- AgInAl2O4 (P-6m2): MACE-MPA-0 (machine-learned potential) bulk modulus B_0 145 GPa
- Zr3NbTi2Ge4 (Amm2), ε_biax = +1.6% in the (100) plane: DFT-PBEsol density of states within about 0.2 eV of the Fermi energy 0.807 states/eV per atom, total energy per atom referenced to zero strain 6.218 meV per atom, mean in-plane stress σ_∥ (positive = tensile) 3.563 GPa
- chalcopyrite silver gallium telluride, uniaxial [110] strain of +0.5%: DFT-HSE06 average volume per atom 30.9 A^3/atom; vs measured: unstrained AgGaTe2 (I-42d): volume 29.51 Å³/atom (diffraction)
- Ta2Hf5 (C2/m): mBEEF average volume per atom 20.1 A^3/atom
- Cd3SnPb2As3Sb3 (Cm): DFT-PBEsol average volume per atom 31.7 A^3/atom
- NiCu2 (Cmcm): EAM (force field) isotropic shear modulus μ (Hill approximation) 58.01 GPa, aggregate Young's modulus Y (VRH) 151.9 GPa, ν_VRH 0.309, longitudinal wave speed c_L in a polycrystal 4.894 km/s, transverse wave speed c_T in a polycrystalline solid 2.570 km/s, elastic-constant Debye temperature T_D 376.8 K
- CSe2 (Pa-3), at 6 GPa: DD-r2SCANH calculated bandgap 2.67 eV
- KAlTe2 (P4_2/m), ε_biax = -3% in the (001) plane: M08-SO calculated bandgap 3.79 eV
- La2Ir3CuZn4 (P-4m2): PET-OMat-S (machine-learned potential) C44 21.44 GPa, ν_VRH 0.401, longitudinal wave speed c_L in a polycrystal 3.638 km/s, transverse wave speed c_T in a polycrystalline solid 1.479 km/s, elastic-constant Debye temperature T_D 187.3 K
- Co3B2 (Imma): DFT-r2SCAN total magnetic moment per atom 0.30 μB/atom
- TlAgPtF6 (P312): DFT-r2SCAN C13 21.06 GPa, C33 19.12 GPa, C44 11.71 GPa, ν_VRH 0.412, longitudinal wave speed c_L in a polycrystal 2.278 km/s, transverse wave speed c_T in a polycrystalline solid 0.881 km/s
- Ag2Al2S3Te (C2), uniaxial [001] strain of +0.8%: PET-MAD-S 1.6 (machine-learned potential) average volume per atom 23.4 A^3/atom
- Pb2HfNbO6 (Fm-3m): AM05 density of states within about 0.2 eV of the Fermi energy 0.424 states/eV per atom
- Tl5HF4 (C2/m): DFT-r2SCAN hole effective mass (harmonic mean over directions) 0.415 mₑ
- La6Pt2Au (P-31m): DFT-r2SCAN formation energy from the elements -0.70 eV atom⁻¹
- LiFeHfZrO6 (R3): DFT-PBEsol maximum atom-resolved spin moment 3.980 μ_B
- PbSn4S5 (R-3m), uniaxial [0001] strain of +1.2%: DFT-PBEsol average volume per atom 24.1 A^3/atom
- Ag3AuSb4Te4 (P-1), P-1 configuration, 50% heteroatomic pairs: HSE12s calculated bandgap 0.00 eV
- AlPS2Se2 (P1): PET-OMat-S (machine-learned potential) formation energy from the elements -0.48 eV atom⁻¹
- ordered Ga0.875Al0.125Se (P3m1): rSCAN electron effective mass 0.43 mₑ
- WTiSiC3 (P3m1): PBEsol+DMFT largest local d moment surviving at long times in the paramagnet 0.091 μ_B, max. d-shell μ_inst 1.468 μ_B, quasiparticle mass renormalisation 1.046
- CH6BF4N3 (R3m): PET-OMat-S+D3(BJ) (machine-learned potential) lowest Γ-point phonon frequency excluding acoustic modes (imaginary reported as negative) 75.50 cm-1
- Ta3HfO8 (I4/mmm): DFT-r2SCAN formation energy from the elements -2.81 eV atom⁻¹
- K2Ag3Br5 (C2/m): DD-r2SCANH calculated smallest valence-to-conduction band gap at the same k-point 4.376 eV